First-principles data

[HSEsol] BaSrZr2O6 (P4/mmm): theoretical energy band gap = 4.73 eV
[DFT (PBE)] NbW2IrO8 (Cmmm): a = 6.924 Å, b-axis length = 6.973 Å, lattice parameter c = 5.719 Å, ρ = 9.390 g/cc, avg. NN distance r_NN = 1.988 Å
[PET-MAD-S 1.6+D3(BJ) (machine-learned potential)] Y2ScInN4 (C2/m) (remark: without LO-TO splitting): highest phonon wavenumber at q = 0 (without LO–TO splitting) = 585 1/cm
[PET-OMat-S (machine-learned potential)] LiMg2 (P-3m1), uniaxial [11-20] strain of +0.75%: strain energy = 0.139 meV per atom, uniaxial stress (tension positive) = 0.230 GPa
[DFT (PBE)] CdHgSTe (P3m1): formation energy = -0.30 eV atom⁻¹
[PET-OMAD-S (machine-learned potential)] NaCuPdH4 (I-4m2) (remark: without LO-TO splitting): highest phonon wavenumber at q = 0 (without LO–TO splitting) = 1771 1/cm
[PET-OMat-S+D3(BJ) (machine-learned potential)] Ta2Mo2O11 (R-3m), uniaxial [11-20] strain of +0.75%: strain energy = 0.326 meV per atom, uniaxial stress (tension positive) = 0.874 GPa
[hybrid DFT (HSE06)] YScGa4N6 (Cm): theoretical energy band gap = 3.75 eV
[DFT (LDA)] In4C2Ge (R3m): density of states within about 0.2 eV of the Fermi energy = 0.320 states/eV per atom
[PBE+rVV10L] NbSnTe4 (P2/m): density of states within about 0.2 eV of the Fermi energy = 0.466 states/eV per atom
[DFT (PBE)] WC-type MoP: atomic volume = 14.5 Å³/atom [experiment: volume = 14.35 Å³/atom (diffraction)]
[PET-OMat-S (machine-learned potential)] Pt2CuIn (P4/mmm): atomic volume = 15.8 Å³/atom
[AM05] Fe5W3 (Im-3m): magnetic moment per atom = 1.10 μ_B/atom
[SevenNet-0 (machine-learned potential)] Ag4FCl3 (P4/mmm), -0.5% biaxial strain in the (110) plane: strain energy = 0.057 meV per atom, ⟨σ_∥⟩ (tension positive) = -0.090 GPa
[PBE+D3(BJ)] AuBSe2 (P3m1): atomic volume = 19.0 Å³/atom
[rev-vdW-DF2] WMoTe4 (P-6m2), shear strain of +1.2% between the [1-100] and [0001] directions: avg. NN distance r_NN = 2.733 Å, minimum first-shell distance around Mo = 2.730 Å, maximum first-shell bond length around molybdenum = 2.733 Å